Simulation summary

Cu₃Ga₂O₆Sc (C2/m) by PET-OMAD-S (machine-learned potential) => volume 11.5 Å³/atom
wurtzite cadmium selenide (P6₃mc), at 2 GPa by PET-OMAD-S (machine-learned potential) => average κ_L at 300 K 5.300 W/m·K, in-plane (⊥ c) lattice thermal conductivity at 300 K 4.968 W/m·K, lattice thermal conductivity κ_L along c at 300 K 5.963 W/m·K, Tr(κ_L)/3 at 300 K with zero isotopic mass variance 5.421 W/m·K [experimental value: CdSe (hexagonal, P63mc) at ambient pressure: thermal conductivity 6.9 W/(m K) (single crystal, along c); CdSe (hexagonal, point group 6mm, P63mc) at ambient pressure: thermal conductivity 6.2 W/(m K) (single crystal, in the basal plane, 293 K); CdSe (wurtzite, P63mc) at ambient pressure: thermal conductivity 6.2 W/(m K) (single crystal)]
calcite-type indium borate (R3̄c) by PBE0@PBE => calculated direct band gap 5.907 eV
TaHfC2 (P4/mmm) by PBE (remark: without LO-TO splitting) => highest-frequency Γ mode without LO–TO splitting 624 cm⁻¹
face-centered cubic hafnium by RPBE => bulk modulus 109 GPa [experimental value: Hf (hexagonal, P63/mmc): bulk modulus 110 GPa]
cubic ReO3 (Pm-3m), -2.25% uniaxial strain along [110], other dimensions held by PET-OMAD-S (machine-learned potential) (remark: without LO-TO splitting) => highest-frequency Γ mode without LO–TO splitting 786 cm⁻¹
rock-salt ScN (Fm-3m), -1.2% biaxial strain in the (001) plane by r2SCAN => E_strain 5.011 meV/atom, mean biaxial stress (tension positive) -6.060 GPa
L12 Co₃Ta (Pm3̄m), -1% uniaxial strain along [001] by PBEsol => electron-phonon resistivity at 300 K 11.5 micro-ohm cm
BInN₂ (P4̄m2), -0.5% biaxial strain in the (001) plane by PBEsol => Voigt–Reuss–Hill shear modulus 115.3 GPa, aggregate Young's modulus Y (VRH) 295.6 GPa, second-order elastic constant C11 413.0 GPa, second-order elastic constant C12 74.47 GPa, second-order elastic constant C13 157.3 GPa
ordered TaAs₀.₅P₀.₅ (P6̄m2) by PET-MAD-S 1.6 (machine-learned potential) => E_f -0.82 eV atom⁻¹
fluorite-type Ga₂Pt by PBEsol => density of states within about 0.2 eV of the Fermi energy 0.381 states/eV per atom, mean magnitude of the group velocity on the Fermi surface 10.54 10⁵ m/s, Voigt–Reuss–Hill shear modulus 22.69 GPa, aggregate Young's modulus Y (VRH) 64.37 GPa, second-order elastic constant C11 152.0 GPa, second-order elastic constant C12 120.5 GPa
HAlO2 (Pmn21), -1.5% biaxial strain in the (001) plane by PBEsol => longitudinal sound velocity v_l (polycrystalline) 10.65 km/s, transverse acoustic velocity v_T in polycrystalline form 6.654 km/s, elastic Debye temperature θ_D 1152 K [experimental value: unstrained HAlO2 (Pmn21): longitudinal speed of sound 10.04 km/s (single crystal, 295 K, Brillouin scattering), transverse speed of sound 6.41 km/s (single crystal, 295 K, Brillouin scattering)]
B₂NP (Amm2) by r2SCAN+rVV10 => electron band mass 0.58 m_e
body-centered tetragonal indium, +0.5% biaxial strain in the (001) plane by LDA => bulk resistivity × MFP, basal plane 6.856 10⁻¹⁶ Ω m², product of resistivity and electron mean free path along the c direction 7.505 10⁻¹⁶ Ω m²
hexagonal lanthanum oxysulfide (P3̄m1), at 8 GPa by LDA => harmonic average of the effective mass of holes over crystal directions 1.507 m_e
ordered Ga₀.₅Al₀.₅N (R3̄m) by PET-OMAD-S (machine-learned potential) => Voigt–Reuss–Hill shear modulus 159.8 GPa, aggregate Young's modulus Y (VRH) 395.9 GPa, second-order elastic constant C11 524.3 GPa, second-order elastic constant C12 134.2 GPa, second-order elastic constant C13 96.17 GPa, second-order elastic constant C33 572.3 GPa
gallium antimonide-I, -1.2% biaxial strain in the (001) plane by PW91 (remark: doubtful: the gap is so narrow that the bands may be crossed or inverted) => calculated band gap 0.13 eV [experimental value: unstrained GaSb (ZnS type, F-43m): band gap 0.7 eV (298 K)]
BaSn₅ (P6/mmm) by LDA => E_f -0.27 eV atom⁻¹
N₄NbTi₃ (Pm3̄m) by PET-OMat-S (machine-learned potential) => bulk modulus 270 GPa
LiF (Fm-3m), +1% uniaxial strain along [001] by PET-MAD-S 1.6 (machine-learned potential) => E_strain 0.264 meV/atom, uniaxial stress (+ tensile, − compressive) 1.000 GPa
LiH (Fm-3m) by PET-OMAD-S (machine-learned potential) => Voigt–Reuss–Hill shear modulus 37.62 GPa, aggregate Young's modulus Y (VRH) 84.56 GPa, second-order elastic constant C11 87.14 GPa, second-order elastic constant C12 12.63 GPa, second-order elastic constant C44 37.86 GPa, VRH Poisson's ratio 0.124 [experimental value: shear modulus 35.9 GPa (polycrystal, 298 K, 6Li isotope, ultrasound), Young's modulus 76 GPa (polycrystal, 298 K, 7Li isotope, ultrasound), C11 67.2 GPa (B1, single crystal, 298 K), C12 14.8 GPa (NaCl type, single crystal, 298 K, 7Li isotope, ultrasonic), C44 46.04 GPa (single crystal, 298 K, natural Li isotopes, adiabatic), Poisson's ratio 0.106 (isotropic average of measured elastic constants)]
zinc-blende aluminum arsenide, +3% uniaxial strain along [110] by PBEsol => bulk modulus 68 GPa [experimental value: unstrained AlAs (F-43m): bulk modulus 74 GPa (X-ray diffraction in a diamond anvil cell)]
B2 CoGa, on the lattice of CoAl by PBEsol => density of states within about 0.2 eV of the Fermi energy 0.579 states/eV per atom, mean magnitude of the group velocity on the Fermi surface 2.827 10⁵ m/s, Voigt–Reuss–Hill shear modulus 80.73 GPa, aggregate Young's modulus Y (VRH) 215.7 GPa, second-order elastic constant C11 270.6 GPa, second-order elastic constant C12 193.4 GPa
gamma-titanium aluminide, +1.5% biaxial strain in the (001) plane by PET-OMAD-S (machine-learned potential) => volume 16.0 Å³/atom
ordered Cd₀.₅Mg₀.₅S (P3m1) by LDA => volume 22.8 Å³/atom
zinc-blende cadmium sulfide (F4̄3m) by PET-OMAD-S (machine-learned potential) => E_f -0.63 eV atom⁻¹ [experimental value: formation enthalpy -148 kJ/mol (give or take 0.022, at 298 K, by oxide melt solution calorimetry)]
B1 barium oxide by PBEsol => length of lattice vector a 5.511 angstrom, crystallographic density D_x 6.084 g/cc, mean distance to the closest neighbouring atom 2.756 angstrom, average nearest-neighbor distance around O (CN = 6) 2.756 angstrom [experimental value: a = 5.53 Å (rock salt), density 5.992 g/cm³ (cubic, single crystal, 298 K)]
Be₂CaN₂ (I4/mcm) by PET-OMAD-S (machine-learned potential) => average κ_L at 300 K 13.37 W/m·K, in-plane (⊥ c) lattice thermal conductivity at 300 K 17.18 W/m·K, lattice thermal conductivity κ_L along c at 300 K 5.741 W/m·K, Tr(κ_L)/3 at 300 K with zero isotopic mass variance 13.58 W/m·K
B₂TiV (P4/mmm) by PBE => density of states within about 0.2 eV of the Fermi energy 0.379 states/eV per atom, mean magnitude of the group velocity on the Fermi surface 5.922 10⁵ m/s
BGaP₂ (R3m), +4.5% uniaxial strain along [11-20] by PBE (remark: doubtful: the gap is so narrow that the bands may be crossed or inverted) => calculated direct band gap 0.825 eV
HfSnTe4 (I-4) by PBEsol => volume 36.0 Å³/atom
rock-salt potassium chloride (Fm3̄m) by HSE06@PBE => calculated band gap 6.55 eV [experimental value: band gap 8.5 eV]